[r²SCAN] Al2 Ba6 Ga10 O25 in C2: shear modulus = 34 GPa, tensile modulus = 89 GPa
[HSE06] lithium tungsten copper phosphide Li3WCu3P4 in P-43m: calculated band gap = 1.76 eV
[r²SCAN+D4] TaTe2 (tantalum ditelluride) in C2/m: bulk modulus K = 44 GPa
[r²SCAN] Sc-Mg-Pt compound Sc2Mg2Pt3 in I4/mmm: V/N = 17.3 Å^3/atom
[r²SCAN+rVV10] cesium actinium oxide CsAcO2 in P6_3/mmc: bulk modulus K = 66 GPa
[r²SCAN] O40 Pb1 Sn4 Tc1 Ti14 in P-1: shear modulus = 97 GPa, tensile modulus = 250 GPa
[HSE06] La4AgCu3O4Se4 in P-42m: calculated energy gap including spin-orbit interaction = 2.40 eV
[r²SCAN] tantalum cobalt silicide TaCoSi in Pnma: degree of current spin polarization (negative when minority-spin dominated) = 0.00 %, ħω_p (minimum over directions) = 1.18 eV, maximum directional plasma frequency ωp,max = 1.74 eV, bulk resistivity times mean free path, ρ0λ = 55.1 10⁻¹⁶ Ω m², resistivity × electron MFP, best axis = 41.4 10⁻¹⁶ Ω m², ρλ figure of merit along the least favorable axis = 75.7 10⁻¹⁶ Ω m²
[r²SCAN] B1 Ga3 O6(120) surface in Pnma: surface energy per unit area = 1.46 J m⁻²
[r²SCAN+U] Ba1 K2 O16 P4 V2 in P-1: crystal density = 3.34 g/cc, energy relative to the most stable decomposition products = 22 meV/atom
[HSE06] Ba1 F1 Mg1 P1 in P4/nmm: magnetization M = 0.00 μ_B/atom
[r²SCAN+U] WO2 in Pna21: V/N = 10.9 Å^3/atom; vs experimental value: WO2 (P21/c): volume = 11.09 Å³/atom (diffraction)